According to LDA, YRbO2 in R-3m has a formation enthalpy of -2.8 eV atom⁻¹.

At the SevenNet-0 (machine-learned potential) level, RbCoSe2 (rubidium cobalt selenide) in I-4m2 shows a volume of 27 Å^3/atom.

According to vdW-DF-C09, barium antimonate (BaSb2O6) in P4/mmm (+2% biaxial strain in (001), no Poisson relaxation) has a computed bandgap energy of 0.0 eV.

According to HSE06, ScGaN2 (scandium gallium nitride) in P2/m has a volume of 10 Å^3/atom.

At the r2SCAN level, Rb2ThPbS4 in P2/m shows a mean nearest-neighbour (NN) distance of rubidium for a coordination number of 6 of 3.376 Å.

According to HSE12, CsHgInI6 (cesium mercury indium iodide) in P312 has a computed minimum direct energy gap of 2.869 eV.

According to PET-OMat-S (machine-learned potential), ZrNi2Si2 (zirconium nickel silicide) in I4/mmm has a volume of 14 Å^3/atom. In the lab, it shows a volume of 13.61 Å³/atom (diffraction).

At the r2SCAN level, Si4C3Ge in P-43m (at p = 6 GPa) shows a volume of 12 Å^3/atom.